Calculated properties

Zr2PdCu3Al2 (P3m1) was studied in MACE-MPA-0 (machine-learned potential), where its V/N equals 16.1 Å³/atom.
Within PBEsol, AuAg₄CuSn₄ (Pm) (-2% (001) biaxial strain) is found to have a V/N of 20.5 Å³/atom.
In experiments on C7H3ClN2O2 (P-1), the volume is 12.91 Å³/atom (294 K, diffraction). C₇H₃ClN₂O₂ (P-1) was studied in HSE06+D3, where its V/N equals 12.7 Å³/atom.
Within PET-MAD-S 1.6 (machine-learned potential), NaSrHgBi (F-43m) (-4.5% (001) biaxial strain) is found to have a V/N of 29.3 Å³/atom.